Computed values

monoclinic PtIr₅NiCo₃ in Pm, monoclinic / r²SCAN / theoretical E_gap: 0.0 eV
monoclinic Sn₂Na₂Se₃ (111̄) surface in Cc, monoclinic / r2SCAN+rVV10 / surface energy: 0.4 J m-2
tetragonal ReTiO₄ in I4₁md, tetragonal / r2SCAN+U / mean atomic volume: 11 Å³/atom
tetragonal Al₂MgSe₄ in I4̄, tetragonal / HSE / theoretical E_gap: 3.8 eV
rhombohedral WMgN₂ in R3m, rhombohedral / a learned potential, quasi-harmonic to first order, on a structure that the potential relaxed and DFT didn't / mean linear thermal expansivity at 300 K calculated with a machine-learned force field (MLFF): 5.1 10⁻⁶/K / linear thermal expansivity α averaged over 300–1000 K with a machine-learned force field: 6.6 10⁻⁶/K / Grüneisen γ (300 K, ML potential): 1.41 / (∂P/∂T)_V at 300 K from a machine-learned interatomic potential: 4.08 MPa/K / αa(300 K) from a machine-learned interatomic potential: 5.0 10⁻⁶/K / coefficient of thermal expansion in the b direction at 300 K calculated with a machine learning interatomic potential: 5.0 10⁻⁶/K
Nb4WMo2Bi in Pmmm, (101) surface / r²SCAN / surface energy: 2.2 J m-2
triclinic GaAu₃BaS₄ in P1̄, triclinic / r²SCAN / total magnetic moment per atom: 0.0 μB per atom
FePO4 in C2221 / r2SCAN+U / mean atomic volume: 15 Å³/atom; vs experimental value: FePO4 (P3121): volume 13.62 Å³/atom (173 K, diffraction)
β-TeO₃ / r2SCANh / formation enthalpy: -0.9 eV/atom; vs experimental value: formation enthalpy -348 kJ/mol, or -0.902 eV/atom (298 K)
cubic Al₂C in Pa3̄, cubic / r²SCAN / total magnetic moment per atom: 0.0 μB per atom
Mn2GaSi in P312 / r²SCAN / formation enthalpy: -0.2 eV/atom
YRhZnSi in I4/mmm / r²SCAN / total magnetic moment per atom: 0.0 μB per atom
trigonal NiCo₅ in P3̄m1, trigonal / r²SCAN / total magnetic moment per atom: 1.7 μB per atom
orthorhombic Al₂ZnNaN₃ in Pmn2₁, orthorhombic / r²SCAN / total magnetic moment per atom: 0.0 μB per atom
MnFe in P4/nmm, (100) surface / r²SCAN / surface energy: 1.9 J m-2
cubic Co₂FeTi₃N in Fd3̄m, cubic / r²SCAN / theoretical E_gap: 0.0 eV
Sr2Hf2S7 in C2/m / r2SCAN+rVV10 / mean atomic volume: 23 Å³/atom
monoclinic TaTi₂GaO₈ in P2/m, monoclinic / r2SCANh / theoretical Eg (direct): 3.54 eV / theoretical band gap including spin-orbit coupling: 3.54 eV / decomposition energy (negative if stable): 23 meV/atom
orthorhombic Ni₂FeGe₃ (010) surface in Pnma, orthorhombic / r²SCAN / surface energy: 1.6 J m-2
tetragonal Mn₂LaGe₂ in I4/mmm, tetragonal / r²SCAN / density: 6.63 g/cc / decomposition energy (negative if stable): -131 meV/atom / density of states at the Fermi level: 0.42 per eV per atom
tetragonal Ga₄In₅Cs₃ in I4̄m2, tetragonal / an optimally tuned hybrid (PBE-based) / tuned fraction of short-range exact exchange: 14.5 % / Wannier spread Ω of the orbital used for tuning: 7.01 Å²
tetragonal Au₅RbFr₄ in I4/m, tetragonal / r²SCAN / density: 6.74 g/cc
Pd3Se2 in R32 / r²SCAN / mean atomic volume: 19 Å³/atom
tetragonal Ge₃MoN₃ in P4/nmm, tetragonal / r²SCAN / formation enthalpy: 0.1 eV/atom
K4MnGa3O8(OH)4 in P-4 / r²SCAN / mean atomic volume: 14 Å³/atom
triclinic Cu₉Si₁₂CO₃₂F₆ in P1̄, triclinic / r2SCAN+U+rVV10 / K0: 45 GPa
hexagonal Pd₅Te in P6₃22, hexagonal / GGA-PBEsol / shear modulus G: 29 GPa / tensile modulus: 81 GPa
orthorhombic PtFeZr₂ in Pmma, orthorhombic / r²SCAN / density: 9.74 g/cc / decomposition energy (negative if stable): 122 meV/atom / cohesive energy per atom: 6.00 eV/atom / density of states at the Fermi level: 0.69 per eV per atom
monoclinic YIF₈ in P2₁, monoclinic / r2SCAN+rVV10 / theoretical E_gap: 5.3 eV
B-V2O5 in C2/c / r2SCAN+rVV10 / K0: 142 GPa; vs experimental value: V2O5 (Pmmn): bulk modulus 50 GPa
triclinic NiVC in P1̄, triclinic / r²SCAN (remark: the magnetic order is undecided) / largest atomic magnetic moment: 0.81 Bohr magnetons / volume magnetization μ0M: 0.17 T / modulus of the electron spin polarization P(EF): 35 % / energy of the lowest non-ferromagnetic order relative to the ferromagnetic state: 0.0 meV per magnetic atom
triclinic Nb₂TiO₅ in P1̄, triclinic / r2SCAN+U / density: 5.19 g/cc / decomposition energy (negative if stable): 101 meV/atom